DFT results

triclinic MgInGaTe2S2 (space group P1) by PBE0 => theoretical band gap Eg 2.91 eV
stibnite Sb2S3 by mTASK => theoretical band gap Eg 2.04 eV; vs experiment: band gap = 1.7 eV (orthorhombic stibnite, single crystal, optical absorption)